Task: estimate the GGA-PBEsol result for portlandite (CaO2H2).
Answer: lattice constant a 3.559 Å
As measured, it has a = 3.589, c = 4.911 Å (diffraction).

Task: estimate the HSEsol result for coloradoite (HgTe).
Answer: isotropic shear modulus 16.4 GPa, isotropic Young's modulus 44.1 GPa, isotropic Poisson's ratio 0.341, elastic constant C11 58.8 GPa, elastic constant C12 39.8 GPa and elastic constant C13 39.8 GPa
Experiment gives it a shear modulus of 14.6 GPa (290 K, Hill average from single-crystal stiffnesses), a Young's modulus of 39.4 GPa (290 K, Hill average from single-crystal stiffnesses), a Poisson's ratio of 0.344 (isotropic average of measured elastic constants), a C11 of 53.86 GPa (single crystal, 290 K, ultrasonic) and a C12 of 36.6 GPa (cubic).

Task: estimate the B3LYP result for beta-NaFeO2-type InLiS2.
Answer: energy of formation -1.16 eV per atom

Task: estimate the r²SCAN+rVV10 result for the scandium chromium oxide Sc3CrO6 (space group R-3).
Answer: cohesive energy 6.91 eV per atom

Q: What does GGA-PBE give for InHg7S6Cl5 (space group P-1)?
A: The calculated least direct gap is 1.52 eV.

Q: What does r²SCAN+rVV10 give for K2NiF4-type ZrBa2S4?
A: The energy of formation is -2.25 eV per atom.

Task: estimate the r²SCANh result for trigonal Bi2Cs3Br9.
Answer: calculated least direct gap 3.38 eV
In experiments on it, the band gap is 2.5 eV.

Task: estimate the revPBE result for Cu (space group Fm-3m).
Answer: elastic constant C33 163 GPa, elastic constant C44 74.4 GPa and elastic constant C66 74.4 GPa
As measured, it has a C44 of 75 GPa (cubic, single crystal, 298 K) and a C66 of 75.2 GPa (single crystal).

Q: What does r²SCAN0 give for ThCr2Si2-type Pd2LaAs2?
A: The lattice constant a is 4.332 Å and the lattice constant c is 10.254 Å.

Q: What does optB88-vdW give for cotunnite-type ThS2?
A: The volume is 22.6 Å³ per atom.
As measured, it has a volume of 22.25 Å³/atom (diffraction).

Q: What does rev-vdW-DF2 give for rock-salt PbTe (space group Fm-3m)?
A: The isotropic shear modulus is 25.5 GPa, the isotropic Young's modulus is 63.5 GPa, the isotropic Poisson's ratio is 0.244, the elastic constant C11 is 117 GPa, the elastic constant C12 is 3.4 GPa and the elastic constant C13 is 3.4 GPa.
Measurements on PbTe (Fm-3m) find a shear modulus of 22.6 GPa, a Young's modulus of 54.1 GPa (300 K, ultrasonic pulse-echo), a Poisson's ratio of 0.27 (cubic, 293 K, polycrystal average from single-crystal data), a C11 of 105.3 GPa (single crystal, 300 K) and a C12 of 7 GPa (single crystal, 300 K).

Q: What does OFR2 give for inverse Heusler GaCoFe2?
A: The volume is 11.3 Å³ per atom.
Measurements on GaCoFe2 (Fm-3m) find a volume of 11.99 Å³/atom (diffraction).